Computed values

Task: estimate the r2SCAN+rVV10 result for 1T-HfS2 [P-3m1].
Answer: atomic volume 22.4 Å3/atom

Task: estimate the MACE-MPA-0+D3(BJ) (machine-learned potential) result for Al1 In1 S6 Si2 [No. 8] (-1.2% strain applied along the [100] axis).
Answer: atomic volume 20.8 Å3/atom

Q: What does DFT (PBEsol) give for Ag2 S3 Ti1 [No. 36]?
A: The atomic volume is 20.8 Å3/atom.

Task: estimate the r2SCAN+rVV10 result for Au2 Bi2 O2 S1 Se1 [No. 99].
Answer: atomic volume 18.1 Å3/atom

Task: estimate the hybrid DFT (HSE06) result for D022 VPd3 (+1% (001) biaxial strain) (remark: doubtful: the run may have ended in a false, metastable or unconverged electronic or spin state).
Answer: atomic volume 14.9 Å3/atom
Experiment gives unstrained VPd3 (I4/mmm) a volume of 14.34 Å³/atom (diffraction).

Q: What does DFT (r2SCAN) give for lithium tetrachlorogallate [No. 82] (remark: doubtful: two programs disagree under PBEsol)?
A: The atomic volume is 26.5 Å3/atom.

Task: estimate the DFT (r2SCAN) result for Ga4 In1 P5 [No. 44].
Answer: atomic volume 21.3 Å3/atom

Task: estimate the DFT (PBEsol) result for Ga2AlP2As [P3m1] (+2.4% biaxial strain in the (0001) plane).
Answer: atomic volume 21.8 Å3/atom

Task: estimate the DFT (PBEsol) result for As1 Ni1 Pd1 [No. 189].
Answer: atomic volume 13.5 Å3/atom

Task: estimate the rVV10 result for Pt1 S2 Se2 Sn1 [No. 187].
Answer: atomic volume 22.7 Å3/atom

Task: estimate the DFT (PBEsol) result for Ir1 Ni1 W2 [No. 25].
Answer: atomic volume 13.9 Å3/atom

Q: What does hybrid DFT (HSE06) give for lithium cyanide [No. 59]?
A: The atomic volume is 12.0 Å3/atom.
In the lab, LiCN (Pnma) shows a volume of 17.69 Å³/atom (diffraction).